{"compound": "NbAu4", "space_group": "I4/m", "system": "(101) surface, 10.5 Å film", "method": "MS-PBEl", "electronic DOS in a window of about ±0.2 eV centered on the Fermi energy [states/eV per atom]": 0.558}
{"compound": "Nb₃Pd", "system": "(010)-oriented slab, approx. thickness: 9 Å, orientation: {110} (parent cubic basis), substitution: Cr for outermost Nb", "method": "PBEsol", "remark": "doubtful", "average distance from each atom to its closest neighbor [Å]": 2.642, "thickness between the outermost atoms [Å]": 6.318, "separation between a replacement atom and the closest atom in the rest of the thin film [Å]": 2.625}
{"compound": "Ga₅Ge (010) surface", "space_group": "Cmmm", "system": "d_slab = 17.9 Å", "method": "HISS", "calculated band-gap energy [eV]": 0.0}
{"compound": "half-Heusler NbIrGe", "system": "neutral V_{Nb} center, 24-atom simulation cell", "method": "mBJ", "remark": "doubtful", "total spin moment per cell [Bohr magnetons]": 0.333, "highest spin magnetic moment among all atomic sites [Bohr magnetons]": 0.063}
{"compound": "GdCuGa₃ (100) surface", "space_group": "I4mm", "system": "d_slab = 8.2 Å", "method": "PBEsol", "net magnetization [Bohr magnetons per atom]": 1.4}
{"compound": "Ta₄W₅", "space_group": "P3̄m1", "method": "PBEsol", "E_f [eV atom⁻¹]": -0.1}
{"compound": "NiGaSn", "space_group": "F-43m", "method": "optB86b-vdW", "electronic DOS in a window of about ±0.4 eV centered on the Fermi energy [states/eV per atom]": 0.364}
{"compound": "RbCuO2", "space_group": "C2/c", "method": "DSH", "calculated largest spacing between adjacent energy levels near the Fermi level [eV]": 5.479, "calculated energy gap between occupied and unoccupied states [eV]": 5.479}
{"compound": "Pt₅Al", "space_group": "C2/m", "method": "r2SCAN+SOC", "remark": "doubtful: it includes the strain energy of another functional's geometry", "E_f [eV atom⁻¹]": -0.4}
{"compound": "HfAs", "space_group": "R3m", "system": "Zr_{Hf} center (site 2 of 2), on 1 of 14 sublattice sites", "method": "HSE06", "energy of substitution [eV]": -0.4}
{"compound": "Ti2MoAu", "space_group": "Fm-3m", "system": "(110) surface, 4.5 Å film", "method": "HISS", "electronic DOS in a window of about ±0.2 eV centered on the Fermi energy [states/eV per atom]": 0.733}
{"compound": "InBiTe (010) surface", "space_group": "Pnma", "system": "d_slab = 4.4 Å", "method": "HSE06", "electron work function [eV]": 5.0}
{"compound": "ZrCoZnIn", "space_group": "F4̄3m", "method": "HSEsol", "electronic DOS in a window of about ±0.4 eV centered on the Fermi energy [states/eV per atom]": 0.270}
{"compound": "In4AlGaF12", "space_group": "C2/m", "method": "PBEsol", "volume [Å³ per atom]": 14}
{"compound": "MgHf₂Zr₂N₅", "space_group": "Cm", "method": "MS-B86bl", "electronic DOS in a window of about ±0.4 eV centered on the Fermi energy [states/eV per atom]": 0.208}
{"compound": "K2NiF4-type Ba₂ZrO₄", "system": "P_{O} center (next to 2 Zr), on 1 of 20 sublattice sites", "method": "r2SCAN+rVV10", "total spin moment per cell [Bohr magnetons]": 1, "highest spin magnetic moment among all atomic sites [Bohr magnetons]": 0.454}
{"compound": "GaAl₃N₃As (112̄0) surface", "space_group": "P3m1", "system": "d_slab = 4.9 Å", "method": "r2SCAN", "average distance from each atom to its closest neighbor [Å]": 1.916, "slab thickness between the outermost nuclei [Å]": 4.650, "minimum interatomic distance [Å]": 1.795}
{"compound": "NaNiAsO₄", "space_group": "P1̄", "system": "neutral Oᵢ center, 42-atom simulation cell", "method": "LDA", "total spin moment per cell [Bohr magnetons]": 12, "highest spin magnetic moment among all atomic sites [Bohr magnetons]": 1.546}
{"compound": "Lu₂TiO₅", "space_group": "C2/c", "system": "neutral V_{Ti} center, 32-atom simulation cell", "method": "PBEsol", "remark": "doubtful: the cell's symmetry or starting geometry may have kept it from a lower structure", "calculated energy gap between occupied and unoccupied states [eV]": 0.000}
{"compound": "CsCuF₃ (100) surface", "space_group": "I4/mcm", "system": "d_slab = 12.9 Å", "method": "BEEF-vdW", "remark": "doubtful", "electronic DOS in a window of about ±0.2 eV centered on the Fermi energy [states/eV per atom]": 0.231}
{"compound": "ordered Rb₀.₅Na₀.₅MgP", "space_group": "P4mm", "method": "Hartree-Fock", "C13 [GPa]": 10.53, "C33 [GPa]": 25.53, "C44 [GPa]": 9.17, "Poisson's ratio (Voigt–Reuss–Hill average)": 0.214}
{"compound": "WMo2S6", "space_group": "Cm", "method": "GW (G0W0 from r2SCAN)", "calculated band-gap energy [eV]": 1.3}
{"compound": "RhPtGe₂", "space_group": "Pmn2₁", "method": "r2SCAN+SOC", "calculated band-gap energy [eV]": 0.0}
{"compound": "Ca3MgO4", "space_group": "Pmmm", "system": "Li substituting for Mg, 1 in 4", "method": "r2SCAN", "a [Å]": 3.305, "b-axis lattice constant [Å]": 4.717, "c-axis length [Å]": 6.593, "mean distance between the dopant and its 6 nearest neighbours [Å]": 2.422, "relative change in volume per atom [%]": 0.799}
{"compound": "ordered Sc₀.₅In₀.₂₅Ga₀.₂₅N", "space_group": "Pmmm", "method": "RS-DDH", "calculated largest spacing between adjacent energy levels near the Fermi level [eV]": 1.193, "calculated energy gap between occupied and unoccupied states [eV]": 1.193}
{"compound": "Zr₃VTe₈", "space_group": "R3̄m", "system": "As_{Te} center (next to 1 V and 2 Zr), on 1 of 16 sublattice sites", "method": "HSE06+D3(BJ)", "total spin moment per cell [Bohr magnetons]": 2.24, "highest spin magnetic moment among all atomic sites [Bohr magnetons]": 2.023}
{"compound": "2H-silver aluminium oxide", "system": "Al-site vanadium, on 1 of 8 sublattice sites", "method": "r2SCAN", "total spin moment per cell [Bohr magnetons]": 2, "highest spin magnetic moment among all atomic sites [Bohr magnetons]": 1.612}
{"compound": "Sr2Ag2In", "space_group": "C2/c", "system": "(010) surface, 6.1 Å film", "method": "HSE12s", "remark": "doubtful", "electronic DOS in a window of about ±0.2 eV centered on the Fermi energy [states/eV per atom]": 0.529}
{"compound": "L12 NbRu₃ (311) surface", "system": "d_slab = 7.0 Å", "method": "SOGGA", "electronic DOS in a window of about ±0.2 eV centered on the Fermi energy [states/eV per atom]": 1.123}
{"compound": "lanthanum scandium oxide (001) surface", "space_group": "P2₁/m", "system": "d_slab = 19.2 Å", "experiment": "bulk LaScO3 (Pnma): band gap 6.0 eV (onset of optical conductivity)", "method": "r2SCAN", "calculated band-gap energy [eV]": 3.9}
{"compound": "Ti₃Bi", "space_group": "C2/c", "system": "Zr_{Ti} center (10-fold site), on 1 of 24 sublattice sites", "method": "r2SCAN", "electronic DOS in a window of about ±0.4 eV centered on the Fermi energy [states/eV per atom]": 0.985}
{"compound": "ordered GdPd₂Si₁.₅Ge₀.₅", "space_group": "Amm2", "method": "HSE06", "volume [Å³ per atom]": 17}